DFT results

Zr3MoC4 in I4/mmm | r2SCAN meta-GGA | formation enthalpy -0.76 eV/atom
Sr8NbRuO12 in R-3 | MACE-MPA-0 (machine-learned potential) | B_0 92 GPa
Nb2CrAg in P4/mmm | r2SCAN meta-GGA | formation enthalpy 0.28 eV/atom
Hf3Bi2Sb in Cmcm | MACE-MPA-0 (machine-learned potential) | wavenumber of the lowest-lying optical phonon at the Brillouin zone centre (negative if imaginary) 30.63 cm-1
Sb3Ga3N5As in P3m1, at 1 GPa | HSE06+D3(BJ) | density of electronic states g(E) within roughly 0.4 eV on either side of the Fermi level 0.155 states/eV per atom
Fe3Co3Pt2 in Pmm2 | HSE06 hybrid DFT | calculated energy gap 0.00 eV
RbPrSe2 in R-3m, at 2 GPa | DFT (PBEsol) | lattice constant a 4.234 Å | c-axis length 23.20 Å | ρ_calc 5.316 g/cm³ | average distance from each atom to its closest neighbor 3.020 Å | minimum first-shell distance around Se 2.911 Å | longest Se–X distance (X = first-shell neighbor) 2.911 Å [experiment: RbPrSe2 (R-3m) at ambient pressure: a = 4.352, c = 23.655 Å (153 K, diffraction)]
Ag2MnSiSe4 in I-4 | DFT (PBEsol) | volume per atom 23.8 Å³/atom
Ti2RuNiBi2 in I-42d, -0.8% biaxial strain in the (001) plane | DFT (PBEsol) | electron effective mass m* 0.90 m₀
NaLiZnS2 in I-4m2 | PBEsol0 | calculated energy gap 3.79 eV [experiment: NaLiZnS2 (alloy, P-3m1): band gap = 3.41 eV (UV-Vis transmission)]
SrRh2O6 in P-31m | SCAN | spin polarisation of the electronic states near the Fermi level -94.76 % | largest local magnetic moment (spin contribution) 0.945 μB
Nb6AgPd3 in Amm2 | HSEsol+SOC | volume per atom 16.5 Å³/atom
zinc-blende aluminum arsenide in F-43m, -2% biaxial strain in the (001) plane | GW (G0W0 from PBE) | calculated lowest direct bandgap 2.797 eV [experiment: unstrained AlAs (zincblende, F-43m): smallest direct gap = 3.03 eV (300 K, excitonic gap, photoluminescence)]
Sc2Sn2O7 in Fd-3m | r2SCAN meta-GGA | directional harmonic mean hole mass ⟨1/m_h*⟩⁻¹ 0.999 m₀
Ru3Co4Ga in P4/mmm | DFT (PBEsol) | volume per atom 11.7 Å³/atom
Rh5Fe in P4/mmm | PBEsol+SOC (remark: not the ground state) | density of electronic states g(E) within roughly 0.2 eV on either side of the Fermi level 1.287 states/eV per atom | largest local magnetic moment (spin contribution) 2.416 μB | maximum absolute m_orb over all atomic sites 0.060 μB
Ga2Al2B3N7 in Imm2 | r2SCAN+rVV10 | calculated lowest direct bandgap 3.646 eV
Pt2Al3 in P-3m1 | BLYP | density of electronic states g(E) within roughly 0.2 eV on either side of the Fermi level 0.185 states/eV per atom
Li4Nb4SO7 in Cm | r2SCAN meta-GGA | calculated lowest direct bandgap 1.716 eV
tetragonal bismuth oxyiodide | r2SCAN+D3(BJ) | electron effective mass m* 0.29 m₀
Nb5W4Ta in P4/mmm | SevenNet-l3i5 (machine-learned potential) | volume per atom 17.3 Å³/atom
Cs2Cu2Cd2Se3S in Cm, +0.75% uniaxial strain along [100] | SevenNet-l3i5 (machine-learned potential) | volume per atom 30.8 Å³/atom
WIr8 in I4/mmm | DFT (PBEsol) | lattice constant a 8.157 Å | c-axis length 3.839 Å | ρ_calc 22.39 g/cm³ | average distance from each atom to its closest neighbor 2.684 Å
In2Al4P3Sb3 in P3m1 | revPBE0 | calculated lowest direct bandgap 1.040 eV